Simulation summary

Sc2ZnGa [P4/mmm], Li substituting for Ga, 1 in 8 by r²SCAN+SOC -> DOS within ~0.4 eV of E_F 0.628 states/eV per atom
Hf3RhPd2Al3 [P-62m] by GGA-PBEsol -> mean atomic volume 16.9 Å3/atom
ordered In0.25Ga0.75P0.75Sb0.25 [Pmm2], Ge_Sb, substitution level 1/4 by GGA-PBEsol -> DOS within ~0.4 eV of E_F 0.066 states/eV per atom
Ti3TaRu2 [P4/mmm], (110) facet, 4.3 Å thin film by r²SCAN+SOC -> work function φ 4.21 eV
SrTaNO2 [I4cm], S_N, substitution level 1/8 by r²SCAN+D3(BJ)-ATM -> energy of substitution 0.39 eV
TaW4N5 [Cm], O_i^0, 30 atoms per supercell by HSE -> DOS within ~0.4 eV of E_F 0.294 states/eV per atom
Y5Ge3 [Fmmm], As_Ge (9-fold site), substitution level 1/12 by r²SCAN -> cell length a 11.03 Å, unit cell dimension b 10.99 Å, cell length c 13.28 Å, average distance from the impurity site to the 9 nearest atoms 3.024 Å, ΔV_atom/V_atom -0.159 %
SrAu5Zn [I-4m2], (100) facet, 3.6 Å thin film by r²SCAN+SOC -> DOS within ~0.2 eV of E_F 0.353 states/eV per atom
Ba2SiS4 [P21/m], Al substituting for Si, 1 in 4 by DFT-LDA (remark: doubtful: it includes the strain energy of another functional's geometry) -> energy of substitution 0.57 eV
ordered Ba0.5Ca0.5SnO3 [Pmn21], V_O^0 (site 1 of 4), 40-atom cell, μ_i = μ_i(pure element) by HSE -> energy of formation 4.31 eV
Ba2Zn3In2 [C2/m], Ga substituting for Zn (4-fold site), 1 in 12 by GGA-PBEsol -> DOS within ~0.4 eV of E_F 0.716 states/eV per atom
chromic iodide [P-31m], H_i^0, Cr-rich environment, 24 atoms per supercell by r²SCAN+D3(BJ) -> energy of formation 1.25 eV
NiAs-type magnesium telluride [P63/mmc], As_Mg, substitution level 1/24 by r²SCAN -> cell length a 4.205 Å, cell length c 6.892 Å, average distance from the impurity site to the 6 nearest atoms 2.963 Å, ΔV_atom/V_atom 0.251 %
RbCeS2 [R-3m] by GGA-PBEsol -> mean atomic volume 28.4 Å3/atom; vs experimental value: volume 29.77 Å³/atom (293 K, diffraction)
CeRh2Sn2 [P4/nmm] by HSE -> DOS within ~0.2 eV of E_F 0.517 states/eV per atom, spin polarisation of the electronic states near the Fermi level -0.28 %, highest spin moment of any atom 1.003 μ_B
Ca2CdSb2 [Pnma], (110) surface, 7.7 Å film by r²SCAN -> EA 3.38 eV
NbW2S5Te, V_S^0 (site 4 of 5) in a sheet, 27 atoms per supercell by GGA-PBEsol -> DOS within ~0.4 eV of E_F 0.332 states/eV per atom
Ti6Ag3Au5 [Amm2] by GGA-PBEsol -> theoretical E_g 0.00 eV
Ta2Se [P4/nmm] by HSE -> DOS within ~0.4 eV of E_F 0.494 states/eV per atom
YScCO [C2/m] by HSE -> theoretical E_g 1.09 eV
thorium disilicide [P6/mmm], (11-20) facet, 12.3 Å thin film by SevenNet-0 (machine-learned potential) -> surface energy per unit area 0.72 J/m2
Ba2CuZn [Amm2], (010) surface, 14.0 Å film by HSE -> work function φ 2.54 eV
Pt3Au [P4/mmm], (110) facet, 5.9 Å thin film by vdW-DF3-opt1 -> work function φ 5.85 eV
In2Al4As3Sb3 [P3m1], Te_Sb (site 3 of 3), substitution level 1/12 by r²SCAN (remark: doubtful) -> energy of substitution 0.11 eV
β-ZnP2 [P21/c], Ni substituting for P (site 3 of 4), 1 in 16 by GGA-PBEsol -> energy of substitution 2.16 eV
IrCo4 [I4/m], (101) facet, 8.9 Å thin film by r²SCAN -> DOS within ~0.2 eV of E_F 0.797 states/eV per atom, spin polarisation of the electronic states near the Fermi level -67.87 %, highest spin moment of any atom 2.161 μ_B
Sr4YSe5 [I4/m], Zr_Sr, substitution level 1/16 by N12 -> energy of substitution 2.32 eV
CeMnNi4 [F-43m], Sm_Ce, substitution level 1/4 by GGA-PBEsol -> cell length a 6.850 Å, average distance from the impurity site to the 16 nearest atoms 2.884 Å, ΔV_atom/V_atom 0.216 %
ordered Ga0.875Al0.125Se0.875S0.125 [P3m1] by HSE06+D3(BJ) -> theoretical widest DOS gap near the Fermi level E_F 1.715 eV, theoretical occupied-unoccupied gap 1.715 eV
enargite-type copper selenophosphate, Re_Cu (site 1 of 2), substitution level 1/12 by HSE -> theoretical widest DOS gap near the Fermi level E_F 0.479 eV, theoretical occupied-unoccupied gap 0.479 eV; vs experimental value: undoped Cu3PSe4 (Pmn21): band gap 1.35 eV (optical band gap)
MnAu14Ge [Amm2], neutral Au vacancy (site 4 of 7), 32-atom cell by PBEsol+DMFT -> maximum PM-phase persistent d-shell moment 3.869 μ_B, largest instantaneous d-electron local moment 3.959 μ_B
Al2BP2As [P3m1], (11-20) facet, 3.7 Å thin film by r²SCAN -> surface energy per unit area 0.68 J/m2